Computed values

MnNi₂S₆ (#12), 2D sheet, 1 monolayer | HISS | magnetic moment: 0.33 μB/atom
ordered NpAs₀.₂₅P₀.₇₅ (#229) | GGA-PBEsol | density: 12.28 g/cm³ | mean distance to the nearest neighbour: 2.905 Å | lattice constant a: 6.708 Å | mean distance from As to its 8 nearest neighbours: 2.905 Å | mean distance from P to its 8 nearest neighbours: 2.905 Å
Au₄Ga₃Sn₃ (#156) | rVV10 (remark: doubtful) | density of states within about 0.4 eV of the Fermi level: 0.363 states/eV per atom
Zr₂Ti₃NbN₆ (#156) | r²SCAN+SOC | density of states within about 0.4 eV of the Fermi level: 0.393 states/eV per atom
Ba2RuAlO6 (Fm-3m) | MACE-MPA-0 (machine-learned potential) (remark: not the ground state) | bulk modulus: 148 GPa
MgPtIn, (100) film, about 14 Å thick | HSE | work function: 3.90 eV
ZrFeRhGa (#216), neutral V_{Fe}, periodic cell with 32 atoms | r²SCAN | density of states within about 0.4 eV of the Fermi level: 0.323 states/eV per atom
ordered PbS₀.₂Te₀.₈ (#166) | PET-OMat-S (machine-learned potential) | formation energy: -0.43 eV/atom
CaNi₄Au₈ (#12), Cu_{Au} (14-fold site), 1-in-16 replacement | GGA-PBEsol | density of states within about 0.4 eV of the Fermi level: 0.750 states/eV per atom
ScRu2P2 (I4/mmm), (100) surface, 6.0 Å film | r²SCAN+SOC | surface energy: 2.07 J/m2
Ti3FeAl3Si2 (P31m), Ga substituting for Si, 1 in 6 | r²SCAN | substitution energy: 0.17 eV
SbH4Br (P4/nmm) | r²SCAN+D3(BJ) | bulk modulus: 20 GPa
(101̄0) Sc₄RhPd₂Ag surface (#166), 6.7 Å thick film | GGA-PBEsol | density of states within about 0.2 eV of the Fermi level: 0.808 states/eV per atom
SnGeSi4 (P3m1), neutral Si-on-Sn antisite (next to 3 Ge and 1 Si), 36-atom cell | GGA-PBEsol | density of states within about 0.4 eV of the Fermi level: 0.077 states/eV per atom
La₂PtAuGe₄ (#2) | GGA-PBEsol (remark: doubtful) | density of states within about 0.4 eV of the Fermi level: 0.340 states/eV per atom
Fe5Pt (R-3m), (11-20) surface, 5.8 Å film | r²SCAN (remark: not the ground state) | surface energy: 1.42 J/m2
(112̄0) ordered In₀.₅Ga₀.₅As surface (#166), 3.9 Å thick film | r²SCAN | surface energy: 0.39 J/m2
ordered Sn₀.₅Ge₀.₅ (#156), neutral V_{Ge} (site 1 of 6), periodic cell with 36 atoms | SG4 | density of states within about 0.4 eV of the Fermi level: 0.269 states/eV per atom
ordered InP₀.₅Sb₀.₅ (#164), neutral In_{P} (site 2 of 2), periodic cell with 36 atoms | v2-sregTM | density of states within about 0.4 eV of the Fermi level: 0.441 states/eV per atom
(001) NiSiO₃ surface (#15), 4.9 Å thick film | BEEF-vdW | largest spin moment on one atom: 1.618 μB
NaCuZrS₃ (#63), Co_{Cu}, 1-in-6 replacement | HSE | calculated widest gap near the Fermi level: 1.320 eV | calculated gap between filled and empty levels: 1.320 eV | net spin moment of the cell: 2 μB | largest spin moment on one atom: 1.924 μB [experiment: undoped NaCuZrS3 (Cmcm): band gap 1.4 eV (powder, diffuse reflectance)]
Al5As3Sb2 (R3m), (11-20) surface, 8.3 Å film | r²SCAN | ionization potential: 5.35 eV
(010) VWAsP surface (#31), 5.7 Å thick film | SevenNet-0 (machine-learned potential) | surface energy: 1.54 J/m2
CaPt₆B₂ (#162), neutral Caᵢ, periodic cell with 27 atoms | GGA-PBEsol | density of states within about 0.4 eV of the Fermi level: 0.300 states/eV per atom